compound & symmetry & case & functional & remark & volume [Å³/atom] & measured \\
\hline
cubic perovskite BaRuO3 & Pm-3m & at 4 GPa & r²SCAN & doubtful & 12.7 & BaRuO3 (R-3m) at ambient pressure: volume 13.78 Å³/atom (diffraction) \\